{"compound": "KGeBrCl2", "space_group": "No. 62", "method": "HSE06", "calculated VBM–CBM gap [eV]": 3.94}
{"compound": "Al2BeYB", "space_group": "No. 107", "method": "r2SCAN", "calculated VBM–CBM gap [eV]": 0.00}
{"compound": "MgP2H2F10", "space_group": "No. 2", "method": "HSE06", "calculated VBM–CBM gap [eV]": 9.35}
{"compound": "lithium sodium sulfate (NaLiSO4)", "space_group": "No. 82", "method": "r2SCAN", "calculated VBM–CBM gap [eV]": 6.59}
{"compound": "Al2Ba3As4", "space_group": "No. 62", "method": "r2SCAN", "calculated VBM–CBM gap [eV]": 1.47}
{"compound": "Nb2NF7", "space_group": "Ima2", "method": "r2SCAN+D4", "calculated VBM–CBM gap [eV]": 2.09}
{"compound": "NaSnP", "space_group": "P63mc", "method": "DD-r2SCANH with spin-orbit coupling", "calculated VBM–CBM gap [eV]": 1.28, "experimental value": "band gap = 0.95 eV (powder, diffuse reflectance)"}
{"compound": "AlTaO4", "space_group": "I41md", "method": "HSE06", "calculated VBM–CBM gap [eV]": 4.31}
{"compound": "CaN3Cl", "space_group": "No. 11", "method": "HSE06", "calculated VBM–CBM gap [eV]": 5.42}
{"compound": "V4MoO13", "space_group": "Pmm2", "method": "HSE06", "calculated VBM–CBM gap [eV]": 2.40}
{"compound": "Sn2SiN4", "space_group": "No. 227", "method": "HSE06", "calculated VBM–CBM gap [eV]": 2.93}
{"compound": "tungsten diiodide dioxide (WO2I2)", "space_group": "No. 44", "method": "HSE06", "calculated VBM–CBM gap [eV]": 0.57}
{"compound": "Ca3SiO", "space_group": "No. 20", "method": "HSE06", "calculated VBM–CBM gap [eV]": 0.98, "experimental value": "Ca3SiO (Pnma): band gap = 0.87 eV (powder, diffuse reflectance)"}
{"compound": "PtHgO2", "space_group": "No. 166", "method": "optB86b-vdW", "calculated VBM–CBM gap [eV]": 0.00}
{"compound": "Ag2Ca3NaSb3", "space_group": "No. 38", "method": "HSE06", "calculated VBM–CBM gap [eV]": 0.83}
{"compound": "BiAcO2Se", "space_group": "No. 8", "method": "r2SCANh", "calculated VBM–CBM gap [eV]": 2.73}
{"compound": "SiICl", "space_group": "No. 12", "method": "r2SCAN", "calculated VBM–CBM gap [eV]": 1.54}
{"compound": "rubidium hexafluorohafnate (Rb2HfF6)", "space_group": "No. 225", "method": "HSE06", "calculated VBM–CBM gap [eV]": 9.35}
{"compound": "MgZnTe2", "space_group": "Pmn21", "method": "HSE06", "calculated VBM–CBM gap [eV]": 2.71}
{"compound": "RuScP", "space_group": "No. 189", "method": "r2SCAN", "calculated VBM–CBM gap [eV]": 0.00}
{"compound": "Ba2BH4Br3", "space_group": "No. 160", "method": "r2SCAN+rVV10", "calculated VBM–CBM gap [eV]": 5.23}
{"compound": "LuZrO3F", "space_group": "P21", "method": "HSE06", "calculated VBM–CBM gap [eV]": 5.51}
{"compound": "RaSbO3", "space_group": "No. 225", "system": "start: r²SCAN", "method": "GW (G0W0@r2SCAN)", "calculated VBM–CBM gap [eV]": 1.64}
{"compound": "BaBC4N4", "space_group": "No. 12", "method": "HSE06", "calculated VBM–CBM gap [eV]": 4.68}
{"compound": "La5B2N6", "space_group": "No. 12", "method": "r2SCAN+rVV10", "calculated VBM–CBM gap [eV]": 0.00}
{"compound": "CuRuLa4I2", "space_group": "No. 166", "method": "r2SCAN", "calculated VBM–CBM gap [eV]": 0.00}
{"compound": "pyrite-type osmium disulfide", "space_group": "No. 205", "method": "HSE06", "calculated VBM–CBM gap [eV]": 1.08, "experimental value": "optical gap = 2.0 eV (298 K)"}
{"compound": "Pb3BaSe4", "space_group": "No. 139", "method": "r2SCAN+rVV10", "calculated VBM–CBM gap [eV]": 1.09}
{"compound": "AuNbTi2", "space_group": "No. 131", "method": "LDA", "calculated VBM–CBM gap [eV]": 0.00}
{"compound": "Cs2KYF6", "space_group": "Fm-3m", "method": "HSE06", "calculated VBM–CBM gap [eV]": 8.61}
{"compound": "CdSiSe2S", "space_group": "No. 20", "method": "HSE06", "calculated VBM–CBM gap [eV]": 3.19}
{"compound": "AlBaSi", "space_group": "No. 187", "method": "r2SCAN+rVV10", "calculated VBM–CBM gap [eV]": 0.00}